Ni (Fm-3m) by GGA-PBEsol -> elastic tensor component C12 186.8 GPa, elastic tensor component C44 152.4 GPa, largest local magnetic moment (spin contribution) 0.649 μ_B, νH 0.295, longitudinal wave velocity of the polycrystalline aggregate 6.341 km s⁻¹, isotropic aggregate VS 3.417 km s⁻¹ [experiment: C12 = 147.3 GPa (fcc), C44 = 124.7 GPa (single crystal, 293 K, adiabatic), ordered moment = 0.6 μB (fcc, for Ni, 0 K, neutron diffraction), Poisson's ratio = 0.3 (annealed), longitudinal speed of sound = 5630 m/s (from measured elastic properties), transverse speed of sound = 3 km/s (polycrystal, 295 K)]
Co (Fm-3m) by GGA-PBE (remark: doubtful) -> elastic tensor component C12 170.0 GPa [experiment: C12 = 160 GPa (298 K)]
bcc Fe (Im-3m) by DFT-LDA -> elastic tensor component C12 196.6 GPa, elastic tensor component C44 153.0 GPa, largest local magnetic moment (spin contribution) 2.013 μ_B [experiment: C12 = 140 GPa (α, 298 K), C44 = 118 GPa (single crystal, 300 K), ordered moment = 2.175 μB (α, for Fe, 300 K, spin moment)]